Simulation summary

## Ag2Sn (Cmcm)
DFT-PBEsol results
formation energy from the elements: -0.01 eV per atom

## FePd6Ru (P4/mmm)
MACE-MPA-0 (machine-learned potential) results
formation energy from the elements: 0.05 eV per atom

## Ir7NiGe4 (C2/m, #12)
DFT-r2SCAN results
remark: doubtful: it includes the strain energy of another functional's geometry
formation energy from the elements: -0.10 eV per atom

## Ni2CuAl4 (R-3m, #166)
DFT-HSE06 results
N(E) within ~0.2 eV of E_F: 0.370 states/eV per atom

## CH3Br (P21/c)
PBEsol+D3(BJ) results
computed direct band gap: 4.314 eV

## Ge5Si4C3 (Pm), +1.8% shear strain between [001] and [010]
SevenNet-0 (machine-learned potential) results
E_strained − E_unstrained: 0.495 meV atom⁻¹
shear stress τ: 0.518 GPa

## C18H10F6 (P-1, #2)
HSE06+D3 results
largest F–ligand distance in the first coordination shell: 1.349 angstrom

## ZrAu4 (I4/m, #87)
DFT-r2SCAN results
computed energy band gap: 0.00 eV

## SnSi3C2Ge2 (Cm), at 1.5 GPa
WC results
N(E) within ~0.2 eV of E_F: 0.243 states/eV per atom

## BeCu2SnTe4 (I-4, #82)
WC results
computed energy band gap: 0.00 eV

## Nb2MoO8 (Cmm2), on the lattice of V2MoO8
DFT-r2SCAN results
remark: doubtful
reciprocal of the direction-averaged inverse hole effective mass: 2.214 m₀

## Fe5Pt3 (I-4m2, #119), external pressure of 1.5 GPa
DFT-r2SCAN results
N(E) within ~0.2 eV of E_F: 0.717 states/eV per atom
spin polarisation in the vicinity of the Fermi level: -69.72 %
highest spin moment of any atom: 3.152 μ_B

## MnFe5CoGe (Pm, #6)
DFT-HSE06 results
remark: doubtful: it includes the strain energy of another functional's geometry
formation energy from the elements: 0.05 eV per atom

## Mg2LaZnP3 (P63/mmc, #194)
DFT-HSE06 results
cell volume per atom: 22.7 Å³/atom

## β-As2Te3 (R-3m, #166)
r2SCAN+D3(BJ) results
cell volume per atom: 28.0 Å³/atom
experimental value: As2Te3 (C2/m): volume 28.25 Å³/atom (diffraction)

## C6H2Cl4 (P21/c, #14)
rVV10 results
formation energy from the elements: -0.19 eV per atom

## 1T-CrS2
r2SCAN+rVV10 results
remark: doubtful: it includes the strain energy of another functional's geometry
formation energy from the elements: -0.81 eV per atom

## MgZrSe2 (P63/mmc, #194)
DFT-r2SCAN results
average electron effective mass: 0.59 m₀

## Cs2UO2I4 (C2/m, #12)
DFT-HSE06 results
computed energy band gap: 2.37 eV

## Ca2Au2AsSb (P3m1, #156)
DFT (LDA) results
computed energy band gap: 0.00 eV

## GaGeSb (P-3m1, #164)
DFT-PBEsol results
N(E) within ~0.2 eV of E_F: 0.072 states/eV per atom

## Fe2NiAlC (P4/mmm, #123)
DFT (LDA) results
formation energy from the elements: -0.29 eV per atom

## Ta2WFe (P4/mmm), no spin
DFT-PBEsol results
lattice parameter a: 3.135 angstrom
lattice constant c: 6.204 angstrom
D_calc: 16.39 g/cc
average nearest-neighbour interatomic distance: 2.690 angstrom

## elpasolite Cs2NaYBr6 (Fm-3m, #225)
GLLB-SC results
computed energy band gap: 7.33 eV

## ordered SnS1.25Te0.75 (P3m1, #156), [1-100] axis strained uniaxially by -1%
HSE06+D3(BJ) results
computed energy band gap: 0.00 eV

## LuCuO2 (P63/mmc, #194)
DFT-r2SCAN results
C33: 327.3 GPa
C44: 15.52 GPa
ν_H: 0.367

## Sr2AlBiO6 (I4/m, #87)
DFT-r2SCAN results
cell volume per atom: 12.6 Å³/atom

## NaLiHgTe2 (I-4m2, #119)
DFT-r2SCAN results
formation energy from the elements: -0.71 eV per atom

## YScIn6 (P4/mmm, #123)
DFT-r2SCAN results
formation energy from the elements: -0.47 eV per atom

## CaGe4O9 (C2), -1% biaxial strain in the (010) plane
DFT-PBEsol results
E_strained − E_unstrained: 1.784 meV atom⁻¹
average in-plane stress (tensile positive): -2.147 GPa

## Fe3MnCo2Ni6 (Pm)
DFT-PBEsol results
formation energy from the elements: -0.01 eV per atom

## FePd8 (I4/mmm, #139)
DFT-r2SCAN results
cell volume per atom: 14.7 Å³/atom